DFT results

* O₉Pb₃TiZr₂ (space group Pm, monoclinic), biaxially strained by +1.6% in the (010) plane: r2SCAN meta-GGA calculated lowest direct bandgap 3.202 eV
* HfO₆Zr₂ (space group I4/mmm, tetragonal), at 6 GPa: DFT (PBEsol) calculated lowest direct bandgap 3.678 eV
* La₃O₆Y (space group P3m1, trigonal): PBE0@PBE calculated lowest direct bandgap 6.551 eV
* ordered ZnSe₀.₅S₀.₅ (space group P4̄m2, tetragonal): GW (G0W0 from PBE) calculated lowest direct bandgap 2.651 eV
* CuC5N3H4S (space group P21), at 4 GPa: PBE+D3 calculated lowest direct bandgap 1.160 eV
* Ge₆Se₅Te (space group Cm, monoclinic), +1.2% strain applied along the [001] axis: HSE06@PBE (remark: doubtful: the step to a band edge, which was taken from another method's bands, may not hold here) calculated lowest direct bandgap 0.535 eV
* cubic barium zirconium oxide (space group Pm3̄m, cubic): HSE06 hybrid DFT calculated lowest direct bandgap 4.895 eV; vs lab value: smallest direct gap = 4.89 eV (cubic perovskite, UV-visible transmittance)
* BiSSe (space group C2/m, monoclinic): HSE06@PBE calculated lowest direct bandgap 1.520 eV
* cubic vacancy-ordered double perovskite rubidium hexaiodotellurate(IV): GLLB-SC calculated lowest direct bandgap 2.596 eV
* ordered Hf₀.₅Ti₀.₅O₂ (space group R3̄m, rhombohedral), in the HfZrO₄ lattice: DFT (PBE) calculated lowest direct bandgap 1.663 eV
* GeN₈Si₄Zr (space group F4̄3m, cubic): B3LYP calculated lowest direct bandgap 5.007 eV
* CuAu-ordered GaAlN2 (space group P-4m2), +3% biaxial strain in the (110) plane: DFT (PBEsol) calculated lowest direct bandgap 2.445 eV
* Sc2Ge2Te5 (space group P-3m1), -1.6% biaxial strain in the (0001) plane: HSE06 hybrid DFT calculated lowest direct bandgap 1.059 eV
* AlB₃N₄ (space group P6̄m2, hexagonal): r²SCAN+rVV10 calculated lowest direct bandgap 2.946 eV
* ordered W₀.₅Mo₀.₅Te₀.₅Se₁.₅ (space group P1, triclinic), +2% strain applied along the [001] axis: GW (G0W0 from PBE) calculated lowest direct bandgap 1.544 eV
* 6H-carborundum, biaxially strained by +0.5% in the (0001) plane: GFN1-xTB (tight binding) calculated lowest direct bandgap 2.963 eV; vs lab value: unstrained SiC (3C, F-43m): smallest direct gap = 6.0 eV (298 K)